At the PET-OMat-S (machine-learned potential) level, VRu2TiN4 (space group P3m1) shows an atomic volume of 10 Å³/atom. At the DFT (PBEsol) level, hexagonal Ni3Co (space group #194) (biaxially strained by -1.2% in the (0001) plane) shows an atomic volume of 10 Å³/atom. According to DFT (PBEsol), orthorhombic Ni2AgCu5 (space group #25) (uniaxial [100] strain of -2%) has an atomic volume of 12 Å³/atom. According to LAK, orthorhombic Ag7Al (space group #47) has an atomic volume of 19 Å³/atom. According to MACE-MPA-0 (machine-learned potential), monoclinic Cu4FeSi2S7 (space group #5) (remark: not the ground state) has an atomic volume of 18 Å³/atom. At the PET-OMat-S (machine-learned potential) level, NbAl6 (space group C2/m) shows an atomic volume of 17 Å³/atom. According to DFT (r2SCAN), matlockite-type CaFCl (biaxially strained by -2.4% in the (001) plane) has an atomic volume of 17 Å³/atom. When unstrained CaFCl (P4/nmm) is measured, the volume is 17.23 Å³/atom (diffraction). At the r²SCAN+D3(BJ) level, C6H17BiN2O5 (space group P-1) shows an atomic volume of 9 Å³/atom. According to MACE-MPA-0 (machine-learned potential), monoclinic Ba2UP2O10 (space group #12) has an atomic volume of 16 Å³/atom. Measurements on it find a volume of 15.35 Å³/atom (293 K, diffraction). At the DFT (PBEsol) level, orthorhombic BiMoN3 (space group #40) shows an atomic volume of 15 Å³/atom. According to DFT (r2SCAN), Nb4GaC2 (space group R-3m) (+1% uniaxial strain along [11-20]) has an atomic volume of 14 Å³/atom. According to DFT (PBEsol), hexagonal Nb4RuAlC2 (space group #187) has an atomic volume of 14 Å³/atom. At the PET-OMat-S (machine-learned potential) level, tetragonal Hf2VGe2 (space group #127) shows an atomic volume of 17 Å³/atom. According to DFT (PBEsol), monoclinic Ag6AlGa3 (space group #8) has an atomic volume of 16 Å³/atom. According to MACE-MPA-0+D3(BJ) (machine-learned potential), monoclinic Sc3GaAl4N8 (space group #8) (biaxially strained by +1% in the (010) plane) has an atomic volume of 12 Å³/atom. At the DFT (r2SCAN) level, sulvanite-type Cu3VSe4 (relaxed from Cmm2) shows an atomic volume of 22 Å³/atom.